r2SCAN+rVV10 predicts that Na12CaO7 (space group R-3) has a volume of 14.7 A^3/atom.
r²SCAN gives FeO (space group C2/m) a volume of 9.7 A^3/atom. In experiments on FeO (R-3m), the volume is 10.07 Å³/atom (8 K, diffraction).
rev-vdW-DF2 gives PtIrSe2IF (space group P-1, no. 2) a volume of 24.6 A^3/atom.
r2SCAN+rVV10 gives In2SeS2 (space group Cm, no. 8) a volume of 23.6 A^3/atom.
r²SCAN predicts that TiFe3Si2 (titanium iron silicide) (space group P-3m1, no. 164) has a volume of 10.9 A^3/atom.
r2SCAN+rVV10 predicts that ordered Cd0.5Zn0.5S (space group P2/m, no. 10) has a volume of 22.6 A^3/atom.
r2SCAN+D4 predicts that Ta4SeS (space group P4/nmm) has a volume of 18.1 A^3/atom.
r²SCAN gives intermetallic MnNi (space group P4/nmm, no. 129) a volume of 12.1 A^3/atom. Measurements on MnNi (P4/mmm) find a volume of 11.89 Å³/atom (diffraction).